DFT results

Calculations on Fe₂Co₃Ag₃ in P4mm (+0.75% strain applied along the [001] axis) with GGA-PBEsol yield a cell volume per atom of 13.2 A^3/atom.

Calculations on dhcp Co in P63/mmc with MACE-MPA-0 (machine-learned potential) yield a cell volume per atom of 10.9 A^3/atom. In experiments on Co (Fm-3m), the volume is 11.13 Å³/atom (diffraction).

With MACE-MPA-0 (machine-learned potential), we obtain for SrCaRu2O6 in Amm2 (-2% uniaxial strain along [010]) a cell volume per atom of 11.9 A^3/atom.

With PET-OMat-S (machine-learned potential), we obtain for GaAlAsSb in Pmm2 a cell volume per atom of 26.8 A^3/atom.